Hf3Zr2C5 (R-3m) (+5.4% shear strain between [0001] and [1-100]) was studied in PW91, where its calculated band gap equals 0.00 eV. Zr3Si3N8 (No. 146) was studied in PBEsol, where its static dielectric constant equals 20.7. NbTaCSi (No. 160) was studied in r2SCAN, where its volume equals 14.1 Å³/atom. L10 FePt (P4/mmm) was studied in PBEsol, where its density of states within about 0.2 eV of the Fermi level equals 0.642 states/eV per atom, its mean Fermi velocity equals 5.194 10⁵ m/s, its spin polarisation near the Fermi level equals -35.41 %, its largest spin moment on one atom equals 2.837 μB, its Drude plasma energy (mean over directions) equals 6.611 eV and its Drude plasma energy (in the basal plane) equals 6.840 eV. In experiments on FePt (P4/mmm), the ordered moment is 2.8 μB (for Fe, by neutron diffraction, on a bulk sample). CsLiCoF4 (No. 123) was studied in HSE06, where its calculated band gap equals 0.00 eV. Mo2Co (No. 225) was studied in PBE, where its density of states within about 0.2 eV of the Fermi level equals 1.254 states/eV per atom and its mean Fermi velocity equals 3.405 10⁵ m/s. A sheet of SnSb2Te4 (+0.75% biaxial strain in its plane) was studied in LDA, where its electron effective mass equals 0.09 m_e. Within r²SCAN+D3(BJ), Mo4S3Se4Te (No. 8) is found to have a formation energy of -0.79 eV/atom. TiSnS4 (No. 164) (2 GPa) was studied in PBE+D3(BJ), where its volume equals 19.4 Å³/atom. Within LDA, Pb5Ge2Si5 (No. 156) (6 GPa) is found to have a change in volume of -8.943 %. Within HSE06@PBE, GeBi3SbTe7 (P3m1) is found to have a calculated band gap of 0.77 eV. LiAgClBr (No. 123) (under biaxial strain of +2.4% in the (100) plane) was studied in PBEsol, where its energy relative to the unstrained cell equals 4.084 meV/atom and its mean in-plane stress, positive in tension equals 1.373 GPa. Ir2Ni2SiGe3 (No. 6) (under biaxial strain of +3% in the (001) plane) was studied in PET-OMAD-S (machine-learned potential), where its volume equals 14.2 Å³/atom. PdNiGeSi (No. 25) (1.5 GPa) was studied in optB86b-vdW, where its density of states within about 0.2 eV of the Fermi level equals 0.304 states/eV per atom and its mean Fermi velocity equals 6.277 10⁵ m/s. ordered Hf0.5Zr0.5C (No. 123) was studied in r2SCAN, where its formation energy equals -1.12 eV/atom. Within LDA, ordered Sn0.625Si0.375 (No. 1) (under biaxial strain of -2.4% in the (001) plane) is found to have a density of states within about 0.2 eV of the Fermi level of 0.231 states/eV per atom, an energy relative to the unstrained cell of 10.18 meV/atom and a mean in-plane stress, positive in tension of -1.848 GPa. Within revPBE, Sr2AlTaO6 (P4/mmm) (+1.2% shear strain between [001] and [100]) (remark: doubtful) is found to have an electron effective mass of 0.43 m_e. Within PBEsol+D3, cubic perovskite CsGeBr3 is found to have a shear modulus (Hill average) of 17.43 GPa, a Young's modulus (Hill average) of 43.92 GPa, an elastic constant C11 of 65.22 GPa, an elastic constant C12 of 13.17 GPa and an elastic constant C44 of 13.25 GPa. AuPdPtSn (No. 216) was studied in PBE, where its density of states within about 0.2 eV of the Fermi level equals 0.419 states/eV per atom and its mean Fermi velocity equals 8.995 10⁵ m/s. Within PBE+D2, Fe2Co3Cu3 (No. 99) is found to have a density of states within about 0.2 eV of the Fermi level of 0.835 states/eV per atom, a spin polarisation near the Fermi level of -61.18 % and a largest spin moment on one atom of 2.739 μB. Within PBEsol, MnFe2Al (I4/mmm) (+0.75% biaxial strain in the (100) plane) is found to have a volume of 11.1 Å³/atom. HfPtS4 (No. 10) (uniaxially strained by +2% along [100]) was studied in PBE+D3(BJ), where its lowest optical phonon at the zone centre (negative if imaginary) equals -84.21 cm⁻¹. Within PET-OMat-S (machine-learned potential), cubic K3Bi (No. 225) is found to have a bulk modulus of 12 GPa. Ba2TiSnO6 (No. 25) (under biaxial strain of +1% in the (001) plane) was studied in PBE, where its energy relative to the unstrained cell equals 2.177 meV/atom and its mean in-plane stress, positive in tension equals 2.670 GPa.